First-principles data

| Formula | Symmetry | Case | Method | Result | observed |
|---|---|---|---|---|---|
| BaHSeI | P63mc | - | r2SCAN meta-GGA | computed minimum vertical band gap 3.827 eV | - |
| Pb6SSe4Te | P3m1 | - | r2SCAN50 | computed minimum vertical band gap 2.573 eV | - |
| Mg4Sn3GeAs8 | P1 | -1% uniaxial strain along [001] | LC-ωPBE | computed minimum vertical band gap 5.893 eV | - |
| Rb3KCu2Sb2 | Pm | - | r2SCAN meta-GGA | computed minimum vertical band gap 1.451 eV | - |
| Gd2S3-type Y2O3 | - | - | HSE06 hybrid DFT | computed minimum vertical band gap 4.289 eV | Y2O3 (Ia-3): band gap 5.6 eV (approximate) |
| CaGeTe2 | Fd-3m | - | mBJ | computed minimum vertical band gap 2.118 eV | - |
| VNbO5 | P4/nmm | +0.75% uniaxial strain along [100] | r2SCAN+D3(BJ) | computed minimum vertical band gap 1.648 eV | - |
| Mg2GeO4 | C2/m | - | r2SCAN meta-GGA | computed minimum vertical band gap 3.943 eV | Mg2GeO4 (spinel, Fd-3m): optical gap 5.1 eV (film, spectroscopic ellipsometry) |
| Sr2Y2O5 | P4/mmm | - | HISS | computed minimum vertical band gap 4.692 eV | - |
| MgMnO2 | P21/m | +0.75% shear strain between [100] and [010] | HSEsol | computed minimum vertical band gap 3.739 eV; largest on-site spin moment 4.521 μB | - |
| gamma-TeO2 | P212121 | - | DD-r2SCANH | computed minimum vertical band gap 5.443 eV | TeO2 (alpha-TeO2 (paratellurite), P41212): smallest direct gap 3.79 eV (powder, diffuse reflectance spectroscopy) |
| MgC2 | P42/mnm | - | evGW@r2SCAN | computed minimum vertical band gap 5.595 eV | - |
| Rb2SrCdSb2 | P-4m2 | - | HSEsol | computed minimum vertical band gap 1.088 eV | - |
| Zn2BiSbO6 | R-3 | - | GW (G₀W₀@r2SCAN) | computed minimum vertical band gap 3.904 eV; median photon energy of the optical transitions 8.614 eV | - |
| C5H4N2O3Se2 | P-1 | at 2 GPa | HSEsol | computed minimum vertical band gap 3.127 eV | - |
| Bi2Ge2O7 | Fd-3m | - | r2SCANh | computed minimum vertical band gap 4.384 eV | - |
| BaLa2Nb2O9 | I4/mmm | +0.5% uniaxial strain along [100] | HSE06 hybrid DFT | computed minimum vertical band gap 3.181 eV; E(ε) − E(0) 0.259 meV per atom; tension-positive uniaxial stress 1.330 GPa | - |
| Ga2Se2Te | I41md | +1.5% biaxial strain in the (001) plane | evGW0@r2SCAN | computed minimum vertical band gap 3.206 eV | - |
| GaAl3BP5 | R3m | on the lattice of GaAl3BAs5 | HSE06 hybrid DFT | computed minimum vertical band gap 1.532 eV | - |
| C5RuSe5 | C2/c | - | HSE06 hybrid DFT | computed minimum vertical band gap 1.877 eV; hole conductivity effective mass (directional harmonic mean) 0.997 mₑ | - |
| HfSSe | C2/m | at 1.5 GPa | r2SCAN+rVV10 | computed minimum vertical band gap 0.963 eV | - |
| BaGa4O7 | Pmn21 | +1% biaxial strain in the (001) plane | HSE06 hybrid DFT | computed minimum vertical band gap 4.635 eV | - |
| Cd4Zn4Se7Te | Pmm2 | +3% shear strain between [001] and [100] | HSE06 hybrid DFT | computed minimum vertical band gap 1.586 eV; E(ε) − E(0) 2.167 meV per atom; stress in shear 0.862 GPa | - |
| Ga3Al5PAs7 | Pm | +1.6% uniaxial strain along [001] | r2SCAN meta-GGA | computed minimum vertical band gap 1.444 eV | - |
| C17H10FN3O2 | P-1 | at 1.5 GPa | HSE06+D3(BJ) | computed minimum vertical band gap 3.126 eV | - |
| Cd3BeS2Te2 | Pm | - | LC-ωPBE | computed minimum vertical band gap 6.109 eV | - |
| C40 CrSi2 | P6222 | -1.5% biaxial strain in the (0001) plane | HSE06 hybrid DFT | computed minimum vertical band gap 1.719 eV; E(ε) − E(0) 8.465 meV per atom; mean in-plane stress σ∥ (positive = tensile) -7.929 GPa | unstrained CrSi2 (P6222): smallest direct gap 0.67 eV (optical absorption) |
| Ca2HfGeO6 | I4/m | - | HSE06 hybrid DFT | computed minimum vertical band gap 6.193 eV; median photon energy of the optical transitions 11.31 eV | - |
| CTe2 | P42/mnm | - | r2SCAN meta-GGA | computed minimum vertical band gap 1.686 eV | - |
| NiCdF6 | R-3 | +1% uniaxial strain along [0001] | rMS-RPBEl | computed minimum vertical band gap 2.125 eV | - |
| Ba4AgAuO6 | Cmcm | at 5 GPa | HSE06 hybrid DFT | computed minimum vertical band gap 3.019 eV | - |
| VS2H | R3m | - | GW (G₀W₀@HSE06) | computed minimum vertical band gap 3.102 eV | - |